DFT-LDA predicts that zincblende beryllium telluride (remark: of the electrons alone, at long wavelengths) has a refractive index of 2.74 and a birefringence of 0.000. Experimentally, it has a refractive index of 2.65 (at 589 nm).
DFT-LDA gives nickel orthoborate kotoite (remark: of the electrons alone, at long wavelengths) a refractive index of 3.17 and a birefringence of 0.321.
r²SCAN with independent particles and G0W0's gap, at long wavelengths predicts that aragonite calcium carbonate [Pnma, No. 62] (at the r2SCAN geometry) has a refractive index of 1.60 and a birefringence of 0.151. In experiments on CaCO3 (Pnma), the refractive index is 1.63 (aragonite, at 589 nm, single value) and the size of the birefringence is 0.155 (aragonite, at 589 nm, gamma minus alpha).
PBE+U gives NiBa<sub>3</sub>Sb<sub>2</sub>O<sub>9</sub> [P6<sub>3</sub>mc, No. 186] (remark: of the electrons alone, at long wavelengths) a refractive index of 2.20 and a birefringence of 0.0541.
r²SCAN+rVV10 predicts that B2 cesium bromide (remark: of the electrons alone, at long wavelengths) has a refractive index of 1.72 and a birefringence of 0.000. Experiment gives it a refractive index of 1.6984 (cubic, at 589 nm, 298 K).
HSE06+D3 predicts that rocksalt lead telluride [Fm-3m, No. 225] (remark: of the electrons alone, at long wavelengths) has a refractive index of 4.91 and a birefringence of 0.000. When PbTe (Fm-3m) is measured, the refractive index is 5.48 (at 18520 nm).
HSE gives InI (indium(I) iodide) [Cmcm, No. 63] (remark: of the electrons alone, at long wavelengths) a refractive index of 2.74 and a birefringence of 0.151.
r²SCAN+D3 gives chalcopyrite ZnSiP2 [I-42d] (remark: of the electrons alone, at long wavelengths) a refractive index of 3.08 and a birefringence of 0.0142. In experiments on ZnSiP2 (I-42d), the refractive index is 3.06 (at 900 nm, in the basal plane, 300 K) and the size of the birefringence is 0.0065 (at 2066 nm, 77 K).
r²SCAN gives Mg3(BO3)2 [Pnnm] (on the r2SCAN+rVV10 structure) (remark: of the electrons alone, at long wavelengths) a refractive index of 1.66 and a birefringence of 0.0190. In experiments on Mg3(BO3)2 (Pnnm), the refractive index is 1.652 (at 589 nm, least principal value, optical mineralogy).
GGA-PBE predicts that siderite (iron carbonate) (remark: of the electrons alone, at long wavelengths) has a refractive index of 2.78 and a birefringence of 0.0882. Experiment gives it a refractive index of 1.79 (siderite, at 589 nm, mean of principal indices) and a size of the birefringence of 0.242 (siderite, at 589 nm, uniaxial negative).
revPBE gives BN [F-43m] (remark: of the electrons alone, at long wavelengths) a refractive index of 2.15 and a birefringence of 0.000. Measurements on it find a refractive index of 2.117 (zincblende, nominally at 540-590 nm). Measurements on BN (hexagonal layered (hBN), P63/mmc) find a size of the birefringence of 0.9 (single crystal, at 250 nm, optically negative, imaging spectroscopic ellipsometry).
revPBE predicts that cadmium chromium selenide spinel (remark: of the electrons alone, at long wavelengths) has a refractive index of 3.50 and a birefringence of 0.000. As measured, it has a refractive index of 3.02 (spinel, 298 K).
r²SCAN gives 1:2 ordered perovskite barium magnesium tantalate (remark: of the electrons alone, at long wavelengths) a refractive index of 2.06 and a birefringence of 0.0238.
PBEsol+U predicts that cubic potassium cobalt fluoride (structure relaxed with r2SCAN+D4) (remark: on the structure from r²SCAN+D4, of the electrons alone, at long wavelengths) has a refractive index of 1.60 and a birefringence of 0.000. Experiment gives it a refractive index of 1.475 (at 589 nm).
PBE+D3 gives gadolinium aluminate perovskite [Pnma, No. 62] (remark: of the electrons alone, at long wavelengths) a refractive index of 2.13 and a birefringence of 0.0324.
GGA-PBEsol gives perovskite RbMnF3 [Pm-3m] (remark: of the electrons alone, at long wavelengths) a refractive index of 1.67 and a birefringence of 0.000. When it is measured, the refractive index is 1.478 (at 589 nm).